Computed values

Within PET-OMAD-S (machine-learned potential), In2Al2PAs3 [R3m] is found to have a formation energy of -0.3 eV/atom.

Within HSE06@PBE, Cd2HgS2Se [P3m1] is found to have a calculated band gap of 0.9 eV.

InGa2AlO6 [Cm] (uniaxial strain ∥ [010]: +3%) was studied in r²SCAN, where its mean electron effective mass equals 0.28 m_e.

Within PBE+D4, GaAlNSb [R3m] (2 GPa) is found to have a calculated band gap of 0.0 eV.

Within GGA-PBE, BaCuRuAs2 [I-4m2] (uniaxial strain ∥ [001]: +3%) is found to have a lattice constant a of 4.086 Å, a lattice constant c of 13.05 Å, a density of 6.885 g/cm³, a mean distance to the nearest neighbour of 2.655 Å, a shortest distance from Ba to its first shell of neighbours of 3.461 Å and a longest distance from Ba to its first shell of neighbours of 4.620 Å.

Within GGA-PBEsol, FeCoNi2 [Pmmm] (biaxially strained by -1% in the (001) plane) is found to have a volume of 10 Å³/atom.

cubic perovskite YAlO3 [Pm-3m] was studied in GGA-PBEsol, where its mean electron effective mass equals 0.45 m_e.

Within GGA-PBEsol, dolomite CaMgC2O6 [R-3] (-1.2% biaxial strain in the (0001) plane) is found to have a volume of 11 Å³/atom. Experiment gives unstrained CaMgC2O6 (R-3) a volume of 10.67 Å³/atom (297 K, diffraction).

Within PBE+D3(BJ), AlB3P4 [Imm2] is found to have a volume of 17 Å³/atom.

InGaAl2O6 [Cm] was studied in GGA-PBE, where its formation energy equals -2.3 eV/atom.

A two-dimensional (2D) nanosheet of W2Se3S (in-plane εxx = εyy = +2%) was studied in GFN1-xTB (tight binding), where its lowest optical phonon at the zone centre (negative if imaginary) equals 86.06 cm⁻¹.

TaW2CN2 [Amm2] (with the lattice vectors of VW2CN2) was studied in LDA, where its calculated band gap equals 0.0 eV.

Within LDA, epsilon-Cu3Sn [Pmmn] is found to have a density of states within about 0.2 eV of the Fermi level of 0.257 states/eV per atom.

SnO2 [P63/mmc] was studied in GGA-PBEsol, where its calculated band gap equals 1.6 eV. In experiments on SnO2 (P42/mnm), the band gap is 3.6 eV (300 K, optical).

BaPI [Cc] (+2.4% biaxial strain parallel to (010), zero out-of-plane strain) was studied in PET-OMat-S (machine-learned potential), where its lowest optical phonon at the zone centre (negative if imaginary) equals 20.31 cm⁻¹.

half-Heusler ZrNiSn [F-43m] (biaxially strained by +2% in the (001) plane) was studied in GGA-PBEsol, where its density equals 7.750 g/cm³, its mean distance to the nearest neighbour equals 2.654 Å, its shortest distance from Sn to its first shell of neighbours equals 2.654 Å, its longest distance from Sn to its first shell of neighbours equals 2.654 Å and its strain normal to the (001) plane equals -1.056 %. Measurements on unstrained ZrNiSn (MgAgAs type, F-43m) find a density of 7.81 g/cm³ (X-ray density, X-ray powder diffraction).

Within PBE0@PBE, Rb2O6BrCl [Cm] is found to have a calculated smallest direct gap of 6.246 eV.

Within r2SCAN+D4, In2SeS [P-6m2] (remark: doubtful: it includes the strain energy of another functional's geometry) is found to have a formation energy of -0.7 eV/atom.

Cd3S2Se [P3m1] (3 GPa) was studied in PET-OMat-S (machine-learned potential), where its shear modulus (Hill average) equals 15.54 GPa, its Young's modulus (Hill average) equals 43.11 GPa, its elastic constant C11 equals 89.64 GPa, its elastic constant C12 equals 52.69 GPa, its elastic constant C13 equals 47.98 GPa and its elastic constant C33 equals 96.16 GPa.

A two-dimensional (2D) nanosheet of BiScSeTe2 was studied in HSEsol, where its calculated smallest direct gap equals 1.372 eV.

W3SeO12 [P4mm] (4 GPa) was studied in GGA-PBEsol, where its volume equals 13 Å³/atom.

Within PET-MAD-S 1.6+D3(BJ) (machine-learned potential), a sheet of AlGa5Se6 is found to have a lowest optical phonon at the zone centre (negative if imaginary) of 55.18 cm⁻¹.

InGaS2 [P3m1] was studied in PBE+D3(BJ), where its volume equals 24 Å³/atom.

HfMoN2 [P-6m2] (biaxially strained by -4.5% in the (0001) plane) was studied in GGA-PBEsol, where its density of states within about 0.2 eV of the Fermi level equals 0.336 states/eV per atom, its mean Fermi velocity equals 5.120 10⁵ m/s, its energy relative to the unstrained cell equals 108.2 meV/atom and its mean in-plane stress, positive in tension equals -34.11 GPa.

A two-dimensional (2D) nanosheet of TiSTe (in-plane uniaxial ε = +1.5%, ⊥ shortest lattice translation, other dimensions kept constant) was studied in GGA-PBE, where its density of states within about 0.2 eV of the Fermi level equals 0.284 states/eV per atom.

Pt5Ni3Ge2Si6 [Pm] (uniaxial strain ∥ [100]: +0.75%) was studied in AM05, where its density of states within about 0.4 eV of the Fermi level equals 0.306 states/eV per atom.

Within PET-OMat-S+D3(BJ) (machine-learned potential), HfZr3O8 [C2/m] is found to have a volume of 13 Å³/atom.

MgCuSSe [P3m1] was studied in vdW-DF-cx, where its formation energy equals -0.7 eV/atom.

Within RPBE, rock-salt HfC [Fm-3m] (biaxially strained by -3% in the (001) plane) is found to have a volume of 12 Å³/atom.

HfTi4Se10 [P-3m1] (uniaxial strain ∥ [1-100]: +0.75%) was studied in PBE+D3(BJ), where its mean transverse strain equals -0.145 %.

La2Al3Pb [Pmm2] was studied in PET-OMat-S (machine-learned potential), where its volume equals 27 Å³/atom.

GeSi5 [I-4m2] was studied in PBE0@PBE, where its calculated smallest direct gap equals 1.749 eV.